Simulation summary

Task: estimate the HSE06+D3 result for Cu2InSe3 (Cc).
Answer: theoretical band gap 0.0 eV

Q: What does DD-r2SCANH with spin-orbit coupling give for MgZr(BO3)2 (R-3)?
A: The theoretical band gap is 7.7 eV.

Task: estimate the hybrid DFT (HSE06) result for sodium monophosphide (NaP) (P212121).
Answer: theoretical band gap 1.6 eV

Q: What does evGW0 give for SrGa2P2 (R-3m)?
A: The theoretical band gap is 0.8 eV.

Task: estimate the hybrid DFT (HSE06) result for ordered CuInSe0.5S1.5 (C2).
Answer: theoretical band gap 1.1 eV
In the lab, CuInSe0.5S1.5 (alloy, I-42d) shows a band gap of 1.3 eV (film, spray pyrolysis).

Task: estimate the evGW0 result for alpha-cristobalite silica (P41212).
Answer: theoretical band gap 10.0 eV
In experiments on SiO2 (quartz, P3121), the band gap is 9.0 eV (approximate).

Q: What does DD-r2SCANH with spin-orbit coupling give for SrBi2Nb2O9 (I4/mmm)?
A: The theoretical band gap is 3.4 eV.
Experimentally, SrBi2Nb2O9 (Cmc21) has a band gap of 3.43 eV (powder, UV-visible absorption edge).

Task: estimate the r2SCAN+rVV10 result for ordered Cd0.5Zn0.5Te (I-42d).
Answer: theoretical band gap 1.4 eV

Task: estimate the hybrid DFT (HSE06) result for yttrium calcium oxyborate (Ca4YO(BO3)3) (Cm).
Answer: theoretical band gap 6.3 eV

Task: estimate the hybrid DFT (HSE06) result for RaGa4O7 (Pnma).
Answer: theoretical band gap 4.5 eV

Task: estimate the hybrid DFT (HSE06) result for high-pressure orthorhombic iron tetraphosphide.
Answer: theoretical band gap 1.9 eV
When FeP4 (monoclinic, P21/c) is measured, the band gap is 0.32 eV (300 K, thermal gap, twice the resistivity activation energy, resistivity vs temperature).

Q: What does DFT (r2SCAN) give for Fe6Ga2B (Fm-3m)?
A: The theoretical band gap is 0.0 eV.